Calculated properties

With vdW-DF3-opt2, we obtain for AlB2-type zirconium boride (P6/mmm) a polycrystalline shear modulus G of 234 GPa, an isotropic modulus of elasticity E of 532 GPa, a ν_iso of 0.137, an elastic constant C11 of 568 GPa, an elastic constant C12 of 59.3 GPa and an elastic constant C13 of 128 GPa. In the lab, ZrB2 (P6/mmm) shows a shear modulus of 220 GPa (ceramic), a Young's modulus of 450 GPa (ceramic), a Poisson's ratio of 0.144 (AlB2 type), a C11 of 567.8 GPa (single crystal, 300 K), a C12 of 56.9 GPa (single crystal, 300 K) and a C13 of 120.5 GPa (single crystal, 300 K).
Calculations on titanite-type CaSi2O5 (C2/c) with PBE+D3 yield a polycrystalline shear modulus G of 68.7 GPa, an isotropic modulus of elasticity E of 181 GPa, a ν_iso of 0.320, an elastic constant C11 of 256 GPa, an elastic constant C12 of 85.8 GPa and an elastic constant C13 of 88.7 GPa.
Calculations on B1 Fe1 O4 Pb1 (Pnma) with revPBE+D3 (remark: D3 may have made this false) yield a polycrystalline shear modulus G of 35.9 GPa, an isotropic modulus of elasticity E of 91.8 GPa, a ν_iso of 0.278, an elastic constant C11 of 66.8 GPa, an elastic constant C12 of 33.4 GPa and an elastic constant C13 of 66.3 GPa.
With rVV10, we obtain for Ni2SiO4 (Fd-3m) a polycrystalline shear modulus G of 87.9 GPa, an isotropic modulus of elasticity E of 230 GPa, a ν_iso of 0.309, an elastic constant C11 of 325 GPa, an elastic constant C12 of 138 GPa and an elastic constant C13 of 138 GPa. Experiment gives it a shear modulus of 106 GPa (spinel, single crystal, 298 K), a C11 of 366 GPa (spinel, single crystal, 298 K) and a C12 of 155 GPa (single crystal, 293 K, Brillouin spectroscopy). Experiment gives Ni2SiO4 (olivine, Pnma) a Poisson's ratio of 0.29 (single crystal, 298 K, Hill average of single-crystal constants, Brillouin scattering).